According to PBE+U, spinel ZnCr2S4 has a highest phonon at Γ with LO-TO splitting of 376 cm⁻¹. At the MACE-MPA-0 (a learned potential that was trained on PBE), at its own relaxed structure and not DFT's level, alpha-CdSO4 shows a formation energy of -1.30 eV/atom. When CdSO4 (Pmn21) is measured, the formation enthalpy is -933.4 kJ/mol (single crystal, 298 K). According to revPBE, Magnéli phase Ti4O7 has a lattice constant a of 5.662 Å, a lattice constant b of 7.001 Å, a lattice constant c of 7.216 Å, a cell angle α of 64.19 degrees, a cell angle β of 70.98 degrees and a cell angle γ of 74.96 degrees. As measured, Ti4O7 (P-1) has a = 5.593 Å (X-ray diffraction, on the paper's own axes). At the r2SCAN+rVV10 level, BaEu2ZnO5 (space group Pnma) shows a calculated band gap of 0.25 eV. According to an optimally tuned hybrid with spin-orbit coupling, orthorhombic LiInS2 (geometry: r2SCAN) has a calculated band gap of 4.01 eV. Measurements on it find a band gap of 3.57 eV (orthorhombic, direct). According to optB88-vdW, ceria (CeO2) (space group Fm-3m) has a TO phonon at Γ of 270 cm⁻¹. Experimentally, CeO2 (Fm-3m) has a zone-centre TO phonon of 274 cm⁻¹ (F1u mode). At the revTPSS level, PbCrO4 (space group P21/c) shows an isotropic shear modulus of 20.1 GPa, an isotropic Young's modulus of 52.3 GPa, an isotropic Poisson's ratio of 0.299, an elastic constant C11 of 103 GPa, an elastic constant C12 of 19.0 GPa and an elastic constant C13 of 30.3 GPa. At the PBE0 level, diamond-cubic Ge (space group Fd-3m) shows a TO phonon at Γ of 305 cm⁻¹ and a LO phonon at Γ of 305 cm⁻¹. When Ge (Fd-3m) is measured, the zone-centre TO phonon is 298 cm⁻¹ and the zone-centre LO phonon is 300.6 cm⁻¹ (diamond, 300 K). At the optB88-vdW level, Be4Si2O7(OH)2 (space group Cmc21) shows a calculated least direct gap of 6.12 eV. At the r2SCAN+D3 level, cervantite (SbO2) shows a calculated least direct gap of 2.71 eV. As measured, it has a band gap of 3.26 eV (powder, UV-vis absorption at room temperature). According to MACE-MPA-0 (a learned potential that was trained on PBE), at its own relaxed structure and not DFT's, NaCl-type ThC has a formation energy of -0.26 eV/atom. In the lab, it shows a formation enthalpy of -29.6 kcal/mol (single crystal, 298 K). At the B3LYP level, orthorhombic CuGeO3 shows a volume of 14.2 Å³/atom. Experimentally, it has a volume of 11.98 Å³/atom (diffraction).